| Formula | Space group | System | Method | Theoretical energy gap [eV] | experiment |
|---|---|---|---|---|---|
| scrutinyite (lead(IV) oxide) | - | +1% uniaxial strain along [100], other dimensions held | HSE12+SOC | 0.77 | unstrained PbO2 (β, P42/mnm): optical gap = 1.7 eV |
| francium cesium platinum hydride Fr3CsPt2H4 | Amm2, orthorhombic | -1.5% biaxial strain in the (100) plane | HSE06 hybrid DFT | 2.07 | - |
| Al3PSb2 | I-4m2, tetragonal | +0.5% biaxial strain in the (110) plane | TASK | 1.81 | - |
| SrCaMgS3 | C2/c | on the lattice of SrCaMgSe3 | PBEsol+D3(BJ) | 2.69 | - |
| Cs4Cu3Ag | Pmm2 | -1% biaxial strain in the (001) plane | HISS | 0.00 | - |
| ordered CaMgAu2Al0.5Ga0.5 | C222, orthorhombic | - | HSE06 hybrid DFT | 0.00 | - |
| SrAu2CuSn intermetallic | I-4m2, tetragonal | - | HSE06 hybrid DFT | 0.00 | - |
| Al3NPAs | Imm2 | -2% biaxial strain in the (001) plane | HSE06 hybrid DFT | 0.79 | - |
| LuBr2Cl | P1, triclinic | - | DD-r2SCANH | 6.75 | - |
| PdCl3F | Cm, monoclinic | - | r2SCAN meta-GGA | 0.00 | - |
| ordered Ge0.5Si1.5C3 | Cm, monoclinic | at 15 GPa | HSEsol | 0.00 | - |
| LiZn2AlO4 | I-42m | - | HSE06 hybrid DFT | 4.33 | - |
| potassium lead tin arsenide K2PbSnAs2 | P3m1, trigonal | - | r2SCAN meta-GGA | 0.51 | - |
| chalcopyrite copper gallium disulfide | - | - | optB88-vdW+U | 1.34 | band gap = 2.53 eV (chalcopyrite, 298 K, direct) |
| PbSn2Ge3Te6 | P1, triclinic | - | GW (G0W0 from PBEsol) | 0.40 | - |
| Ta2S5 | C2/c | - | PBE0-1/3 | 1.97 | - |
| strontium magnesium indium germanide SrMg2InGe | I4mm, tetragonal | - | DFT (PBEsol) | 0.00 | - |
| yttrium scandium antimonide YScSb | P4/nmm, tetragonal | - | HSE06 hybrid DFT | 0.00 | - |
| ordered Mo0.5W0.5 | Amm2, orthorhombic | - | LAK | 0.00 | - |
| silver tetrathiophosphate | Pmn21, orthorhombic | +1% biaxial strain in the (100) plane, other dimensions held | HSE06 hybrid DFT | 2.20 | unstrained Ag3PS4 (Pmn21): band gap = 2.43 eV (powder, diffuse reflectance) |
| V3Nb5 intermetallic | P4/mmm, tetragonal | - | HSE06 hybrid DFT | 0.00 | - |
| Mg2SiTe2Se2 | Fmm2, orthorhombic | - | HSEsol+SOC | 2.79 | - |
| hafnium titanium tantalum nitride Hf2TiTaN | P4/mmm, tetragonal | - | rev-vdW-DF2 | 0.00 | - |
| MnAlSn intermetallic | I4mm, tetragonal | - | HSE06 hybrid DFT | 1.76 | - |
| NbRh2Hg | I4/mmm | -1% biaxial strain in the (001) plane | HSE06 hybrid DFT | 0.00 | - |
| rubidium sodium mercury fluoride RbNaHgF6 | P312, trigonal | on the lattice of CsNaHgF6 | HSE06 hybrid DFT | 0.00 | - |
| chalcopyrite BeSiAs2 | - | - | r2SCAN50 | 3.68 | - |
| beryllium zinc telluride BeZnTe2 | Pmn21, orthorhombic | +2.4% uniaxial strain along [001] | r2SCAN0 | 3.57 | - |
| magnesium zinc oxide MgZn5O6 | P-3m1, trigonal | +1% uniaxial strain along [0001], other dimensions held | B3LYP | 3.44 | - |
| alpha-krypton difluoride | - | at 2 GPa | HSE06+D3 | 5.22 | - |
| ordered Hf0.5Ti0.5Si | Pmn21, orthorhombic | - | HSE06 hybrid DFT | 0.00 | - |
| ordered GaP0.5As0.5 | P3m1, trigonal | - | r2SCAN meta-GGA | 1.28 | GaP0.5As0.5 (alloy, F-43m): band gap = 2.0 eV (300 K) |